| formula | space group | system | method | remark | result | lab value |
|---|---|---|---|---|---|---|
| Si₅GeN₈ | Pm | +3% equibiaxial strain in (001) | DFT-r2SCAN | - | largest Ge–ligand distance in the first coordination shell 1.853 Å; (001) out-of-plane strain -2.158 % | - |
| Ti₂SnGeO₈ | Cmm2 | - | MACE-MPA-0 (machine-learned potential) | - | Voigt–Reuss–Hill shear modulus 99.94 GPa; Young's modulus (Voigt–Reuss–Hill average) 255.0 GPa; Voigt-Reuss-Hill Poisson ratio ν_VRH 0.276; polycrystalline longitudinal sound velocity 7.824 km s⁻¹; transverse acoustic velocity v_T in polycrystalline form 4.353 km s⁻¹; Debye temperature from elastic constants 651.1 K | - |
| CuInSe₂ | C2/m | - | DFT-PBE | - | mean distance between the selenium site and the 6 closest atoms 2.763 Å | - |
| TiTa3N4 | R-3m | at 2 GPa | DFT-PBE | - | lattice parameter a 3.075 Å; c 30.56 Å; crystal density 12.88 g/cm^3; ⟨d_NN⟩ 2.177 Å; mean distance between the titanium site and the 6 closest atoms 2.149 Å | - |
| La₂AgInSb₄ | P4̄m2 | - | PET-MAD-S 1.6 (machine-learned potential) | - | volume 28.1 Å³ per atom | - |
| Ni₃Al₄ | C2/m | -1% [001] uniaxial strain | DFT-PBE | - | largest Ni–ligand distance in the first coordination shell 2.523 Å; mean lateral strain ε_lat 0.538 % | - |
| MoSeTe | P6̄m2 | - | PBE+D3(BJ) | without LO-TO splitting | ω_max(Γ) 336 1/cm | - |
| Pb₅S₃Te₂ | I4/mmm | +1.5% equibiaxial strain in (110) | rev-vdW-DF2 | - | volume 32.0 Å³ per atom | - |
| MgCu₃O₄ | Pm | - | DFT-PBEsol | - | electronic DOS in a window of about ±0.2 eV centered on the Fermi energy 0.852 states/eV per atom | - |
| spinel MgV₂O₄ | Fd3̄m | - | DFT-PBEsol | not the ground state | magnetic moment per atom 0.56 μB/atom | - |
| ZrHf₃Si₄ | Pm | - | r2SCAN+rVV10 | - | electronic DOS in a window of about ±0.2 eV centered on the Fermi energy 0.207 states/eV per atom | - |
| BaCuF₄ | Cmc2₁ | -2% [100] uniaxial strain | DFT-PBE | - | electronic DOS in a window of about ±0.4 eV centered on the Fermi energy 0.348 states/eV per atom | - |
| AuPAsBr | R3m | - | PBE+D3(BJ) | - | crystal density 6.600 g/cm^3; ⟨d_NN⟩ 2.474 Å; lattice parameter a 3.536 Å; c 26.69 Å; mean distance between the phosphorus site and the 3 closest atoms 2.409 Å | - |
| AgInTe₂ | P4/mmm | - | DFT-PBE | - | electronic DOS in a window of about ±0.2 eV centered on the Fermi energy 0.477 states/eV per atom; average electron speed at the Fermi level 7.422 10⁵ m/s; ΔE (vs. R3m phase) 87.84 meV/atom | - |
| Fe₂O₃ | R3̄c | -1% equibiaxial strain in (0001) | DFT-PBEsol | - | lattice parameter a 4.681 Å; c 13.43 Å; crystal density 6.242 g/cm^3; ⟨d_NN⟩ 1.873 Å; minimum first-shell coordination distance d_min of O 1.873 Å; largest O–ligand distance in the first coordination shell 1.948 Å | unstrained Fe2O3 (haematite (α), R-3c): density = 5.3 g/cm³; unstrained Fe2O3 (hematite, R-3c): a = 5.035 Å |
| β-V₂O₅ | - | - | r2SCAN+rVV10 | - | volume 11.1 Å³ per atom | V2O5 (Pmmn): volume = 12.80 Å³/atom (292 K, diffraction) |